Calculated properties

formula & symmetry & system & functional & remark & result & experiment \\
\hline
HfCu2In & Fm-3m & (110) surface, 4.5 Å film & r2SCAN+SOC & - & work function 4.17 eV & - \\
monoclinic ZnIrSrO5 & C2/c, monoclinic & Ga_Zn, substituted fraction x = 1/4 & r²SCAN & - & energy of substitution -1.98 eV & - \\
InN & - & Mn_In, Mn doping level: 6.25% & OFR2 & - & theoretical E_LUMO − E_HOMO 0.000 eV & - \\
triclinic NiBa2Te4O10Cl2 & P-1, triclinic & neutral V_Cl, relative to the pure elements, supercell of 38 atoms & r2SCAN+rVV10 & doubtful: it includes the strain energy of another functional's geometry & ΔEf 3.60 eV & - \\
Al & - & (10-11) film, about 11 Å thick, with In for the outermost Al & GGA-PBEsol & - & average distance from each atom to its closest neighbor 2.817 angstrom; out-of-plane distance between the outermost atoms 10.13 angstrom; nearest-neighbour separation between a substitutional atom and the host film 2.894 angstrom & - \\
ZnTe & - & Re_Zn, substituted fraction x = 1/16 & HSE & - & theoretical E_LUMO − E_HOMO 0.117 eV; M_tot per cell 1 Bohr magnetons; maximum spin magnetic moment on a single atom 0.723 Bohr magnetons & - \\
Co2ZnGe & P4/mmm & Ni substituting for Co, 1 in 16 & MACE-MPA-0 (machine-learned potential) & - & energy of substitution -0.12 eV & - \\
(101)-oriented tetragonal Al3Co2 surface & I4/mmm, tetragonal & 8.6 Å slab & GGA-PBEsol & - & density of states within about 0.2 eV of the Fermi energy 0.544 states/eV per atom; spin polarisation in the vicinity of the Fermi level -5.49 %; maximum spin magnetic moment on a single atom 0.722 Bohr magnetons & - \\
(101)-oriented tetragonal Al2BaTe4 surface & P4/nbm, tetragonal & 7.8 Å slab & GGA-PBEsol & - & theoretical energy gap 1.75 eV & - \\
rhombohedral Al2Ti3Hf2C3 & R-3m, rhombohedral & Ta_Ti (3-fold site), substituted fraction x = 1/12 & r²SCAN & - & density of states within about 0.4 eV of the Fermi energy 0.299 states/eV per atom & - \\
CsRbSc2S4 & Pm & - & HSE & - & CsScS2–RbScS2 mixing energy (R3m endmembers as reference) 4.663 meV/atom & - \\
Zr4C3P & P63/mmc & - & vdW-DF3-opt2 & - & density of states within about 0.4 eV of the Fermi energy 0.228 states/eV per atom & - \\
monoclinic ordered In0.25Al0.75P0.5As0.5 & Cm, monoclinic & - & TASK & - & theoretical energy gap 2.41 eV & - \\
monoclinic ordered WS1.5Te0.5 & C2/m, monoclinic & two-dimensional crystal, 1L nanosheet & r2SCAN+D3(BJ) & doubtful & CBM depth below vacuum 4.31 eV & - \\
tetragonal IrTaHf2 & P4/mmm, tetragonal & neutral Ta_Ir, relative to the pure elements, supercell of 32 atoms & r²SCAN & - & ΔEf 2.84 eV & - \\
monoclinic ordered Hf0.5Ti0.5NiSi & Cm, monoclinic & - & r²SCAN & - & volume per atom 15.0 Å³ per atom & - \\
monoclinic Mo2NbTa2S10 & Cm, monoclinic & - & vdW-DF & doubtful: it includes the strain energy of another functional's geometry & ΔEf -1.10 eV atom⁻¹ & - \\
(11-20)-oriented hexagonal In3Ag surface & P-6m2, hexagonal & 9.7 Å slab & r2SCAN+D3(BJ) & doubtful: the cells may differ in a second way, such as a distortion that only some of them made, so their differences needn't come from the stated change & γ_surf 0.49 J/m2 & - \\
monoclinic VNi2PO7 & Cm, monoclinic & neutral v_Ni, relative to the pure elements, supercell of 33 atoms & GGA-PBEsol & - & ΔEf 1.19 eV & - \\
La5Nb2O12 & C2/m & - & r²SCAN & - & avg. distance from Nb to its 6 NNs 2.038 angstrom & - \\
AgSbH6 & Fm-3m & - & SevenNet-0 (machine-learned potential) & - & νH 0.431; isotropic aggregate VP 5.432 km s⁻¹; transverse wave speed cT in a polycrystalline solid 1.889 km s⁻¹; Debye temperature from elastic constants 284.8 K & - \\
trigonal ordered InP0.25As0.25Sb0.5 & P3m1, trigonal & Bi_As, substituted fraction x = 1/4 & MACE-MPA-0+D3(BJ) (machine-learned potential) & - & energy of substitution 0.68 eV & - \\
orthorhombic ordered In0.25Ga0.75As & Pmm2, orthorhombic & neutral As_Ga (site 1 of 2), supercell size: 32 atoms & HISS & - & theoretical largest gap near EF 0.670 eV; theoretical E_LUMO − E_HOMO 0.670 eV & In0.25Ga0.75As (alloy, F-43m): band gap = 1.18 eV (film, strained on GaAs, optical measurement) \\
(010)-oriented orthorhombic Mo2W3Nb surface & Imma, orthorhombic & 9.5 Å slab & r2SCAN+SOC & - & work function 4.15 eV & - \\
trigonal CrTa2S6 & P-31m, trigonal & - & SevenNet-l3i5 (machine-learned potential) & doubtful: it includes the strain energy of another functional's geometry & ΔEf -0.90 eV atom⁻¹ & - \\
Nb4Rh5As5 & I-4 & S substituting for As (8-fold site), 1 in 15 & r2SCAN+D3(BJ)-ATM & - & theoretical largest gap near EF 0.995 eV; theoretical E_LUMO − E_HOMO 0.000 eV & - \\
trigonal GaBPSb & P3m1, trigonal & Sn_P, substituted fraction x = 1/9 & r2SCAN+SOC & doubtful & energy of substitution 2.22 eV & - \\
tetragonal LaVO4 & I41/amd & - & r²SCAN & - & unit cell dimension a 7.462 angstrom; lattice parameter c 6.549 angstrom & a = 7.458, c = 6.542 Å (X-ray diffraction) \\
(10-10)-oriented rhombohedral MgCN2 surface & R-3m, rhombohedral & 5.6 Å slab & LDA & doubtful: the cells may differ in a second way, such as a distortion that only some of them made, so their differences needn't come from the stated change & ionization potential (IP) 5.54 eV & - \\
rhombohedral Nb3TiCN3 & R3m, rhombohedral & - & HSE & - & density of states within about 0.2 eV of the Fermi energy 0.271 states/eV per atom & - \\
Sn2Se3 & R-3m & - & PBEsol+D3(BJ) & - & volume per atom 24.0 Å³ per atom & - \\
tetragonal ordered Mg0.4Cd0.4Zn0.2Te & I-4m2, tetragonal & neutral V_Te (next to 4 Cd), supercell size: 50 atoms & HSE & - & theoretical largest gap near EF 2.183 eV; theoretical E_LUMO − E_HOMO 2.183 eV & - \\